DFT results

r²SCAN+rVV10 predicts that monoclinic Tl3PrPm2Te6 [C2/m] (remark: 4f levels left out) has an E above hull of 0.0 meV atom⁻¹, a density of 7.01 g/cm^3 and a formation energy with SOC of -1.216 eV per atom.
r2SCAN meta-GGA predicts that cubic Ba3Ag4Al4 [I-43m] has a reflectance at 450 nm of 50 %, a reflectance at 550 nm of 54 %, a reflectance at 633 nm of 53 % and a reflectance at 650 nm of 53 %.
r2SCAN meta-GGA predicts that cubic CuAl2S4 [Fd-3m] has a density of states at the Fermi energy of 0.53 per eV per atom.
r2SCAN meta-GGA predicts that orthorhombic SrLaCu3 [Cmcm] has an imaginary dielectric function ε_2 (interband only) at 0.5 eV of 69, an imaginary dielectric function ε_2 (interband only) at 0.75 eV of 46, an imaginary dielectric function ε_2 (interband only) at 1 eV of 41, an imaginary dielectric function ε_2 (interband only) at 1.25 eV of 28, an imaginary dielectric function ε_2 (interband only) at 1.5 eV of 18 and an imaginary dielectric function ε_2 (interband only) at 2 eV of 8.1.
r2SCAN meta-GGA predicts that tetragonal Mg2Sn5 [P4/mbm] has a computed electronic band gap E_g with SOC included of 0.00 eV.
r2SCAN meta-GGA predicts that orthorhombic MnFeCo2 [Imm2] has a manganese site moment of 3.36 Bohr magnetons and an iron site moment of 3.01 Bohr magnetons.
r2SCAN meta-GGA gives monoclinic Tl2Lu3Cu5S8 [Cm] a ⟨q_Bader⟩(Tl) of 0.63 e, a ⟨q_Bader⟩(Lu) of 1.95 e, a ⟨q_Bader⟩(Cu) of 0.46 e and a ⟨q_Bader⟩(S) of -1.18 e.
r2SCAN meta-GGA gives Zr3O3N2 [Cmcm] a ⟨V_Bader⟩(Zr) of 10.9 Å^3, a ⟨V_Bader⟩(O) of 16.5 Å^3 and a ⟨V_Bader⟩(N) of 16.2 Å^3.
r2SCAN meta-GGA gives tetragonal Ca2NiPt3Ge4 [P-4m2] a plasma energy of 4.62 eV, an RMS Fermi velocity of 5.75 ×10⁵ m/s, a λ × ρ_0 of 13.6 ×10⁻¹⁶ Ω m², a plasma frequency along the direction where it is lowest of 2.06 eV, a ħω_p (max) of 5.47 eV and a product of bulk resistivity and mean free path (ρ_0λ) along the optimal axis of 9.71 ×10⁻¹⁶ Ω m².
r2SCAN meta-GGA gives KBiCu2S3 [P-1] a computed lowest direct bandgap of 0.81 eV and a computed electronic band gap E_g with SOC included of 0.65 eV.
r2SCAN meta-GGA predicts that LaYPtGa [Amm2] has an imaginary dielectric function ε_2 (interband only) at 0.5 eV of 62, an imaginary dielectric function ε_2 (interband only) at 0.75 eV of 48, an imaginary dielectric function ε_2 (interband only) at 1 eV of 38, an imaginary dielectric function ε_2 (interband only) at 1.25 eV of 31, an imaginary dielectric function ε_2 (interband only) at 1.5 eV of 20 and an imaginary dielectric function ε_2 (interband only) at 2 eV of 15.
r²SCAN+rVV10 gives K2TiTeSe2 [Cmcm] a ⟨q_Bader⟩(K) of 0.82 e, a ⟨q_Bader⟩(Ti) of 1.65 e, a ⟨q_Bader⟩(Te) of -1.07 e and a ⟨q_Bader⟩(Se) of -1.11 e.
HSE06 hybrid DFT gives monoclinic BiAuO2 [P21/m] a computed lowest direct bandgap of 2.46 eV, a computed electronic band gap E_g with SOC included of 1.59 eV and a computed direct band gap with SOC of 2.22 eV.
r²SCAN shifted to the HSE06 gap predicts that monoclinic Sr2Ti6O11N2 [Cm] has a direct absorption onset at α = 1 μm⁻¹ of 3.57 eV, a computed absorption edge offset above E_g of 0.46 eV, a direct absorption onset at α = 10 μm⁻¹ of 3.83 eV, a direct absorption coefficient at 589 nm of 0.00 per μm and an ideal PCE at 0.5 μm absorber thickness (direct transitions only) of 0.9 %.
r2SCAN meta-GGA predicts that tetragonal FeNiIr2 [I4/mmm] has a CIE 1976 lightness of 88, an a* coordinate in CIELAB color space of -1, a colour coordinate b* of 1 and a colour coordinate C* (CIELAB) of 1.
r²SCAN+U gives triclinic Fe3Pa(BO3)4 [P1] a formation energy per atom of -2.49 eV per atom.
r2SCAN meta-GGA predicts that rhombohedral CoNiRhIr [R3m] has a formation energy per atom of 0.05 eV per atom.
r2SCAN meta-GGA predicts that monoclinic Cu5O4(PO4)2 [Pc] has a cell volume per atom of 10.8 Å3/atom. In experiments on Cu5O4(PO4)2 (P21/c), the volume is 11.51 Å³/atom (diffraction).
HSE06 hybrid DFT gives Ag3SnCl8 [C222] a highest Cl on-site moment magnitude within atom-centered spheres of 0.15 Bohr magnetons and a highest Ag on-site moment magnitude within atom-centered spheres of 0.14 Bohr magnetons.
r2SCAN meta-GGA predicts that rhombohedral Y4MgRuCu2 [R-3m] has an electric field gradient (EFG) V_zz at magnesium nuclei of -0.91 ×10²¹ V/m², an electric field gradient asymmetry η at the magnesium nucleus of 0.00, a magnitude of C_Q(Mg) of 4.39 MHz, a highest NQR transition frequency for Mg of 1.32 MHz, an electric field gradient (EFG) V_zz at ruthenium nuclei of 4.63 ×10²¹ V/m² and an electric field gradient asymmetry η at the ruthenium nucleus of 0.00.
r2SCAN meta-GGA gives CaScAsO [Pmma] a cell volume per atom of 20.6 Å3/atom.
r2SCAN meta-GGA predicts that orthorhombic Pu2P3N7 [P21212] has a magnitude of the Pu spin magnetic moment with spin-orbit coupling of 4.24 Bohr magnetons and a total m_s (with SOC) of 9.70 μB per formula unit.
r2SCAN meta-GGA predicts that orthorhombic BaSr2Ga4 [Immm] has a magnitude of C_Q(Sr) of 8.59 MHz and a highest NQR transition frequency for Sr of 1.41 MHz.
r2SCAN meta-GGA predicts that Sc4IrGa12 [Im-3m] has a per-atom electron population of the occupied Ga(4p) states of 2.2 and an occupied Ga 4p band centre relative to E_F of -3.78 eV.
r2SCAN meta-GGA predicts that monoclinic La2BiRhO6 [P21/c] has a ⟨q_Bader⟩(La) of 2.14 e, a ⟨q_Bader⟩(Bi) of 1.86 e, a ⟨q_Bader⟩(Rh) of 1.32 e and a ⟨q_Bader⟩(O) of -1.24 e.
r2SCAN meta-GGA predicts that Hf5MnRh4 [P4/mmm] has a bulk modulus B of 187 GPa.
r2SCAN meta-GGA gives cubic K2LuIrO6 [Fm-3m] a d(log moment)/d(log volume) of 0.65 and an incompressibility K of 137 GPa.
r2SCAN meta-GGA gives rhombohedral Rb8Tl11 [R-3c] a ⟨V_Bader⟩(Rb) of 37.2 Å^3 and a ⟨V_Bader⟩(Tl) of 47.4 Å^3.
r2SCAN meta-GGA gives CaZn2Ga2 [I4/mmm] a calcium 3d density of states at the Fermi energy per eV per calcium atom of 0.31, a zinc 3d density of states at the Fermi energy per eV per zinc atom of 0.014, a gallium 4s density of states at the Fermi energy per eV per gallium atom of 0.035 and a gallium 4p density of states at the Fermi energy per eV per gallium atom of 0.47.
r²SCAN+rVV10 gives Cs3Ce2SnS6 [C2/m] an electric field gradient (EFG) V_zz at tin nuclei of -0.63 ×10²¹ V/m² and an electric field gradient asymmetry η at the tin nucleus of 0.24.
r2SCAN meta-GGA gives tetragonal K2CuP2O7 [P-421m] a net magnetization of 0.00 μB per atom.
r²SCAN+U predicts that FrNiTiOF5 [Imma] has an effective electron mass in the a direction of 0.70 m0 and an electron effective mass along c of 28 m0.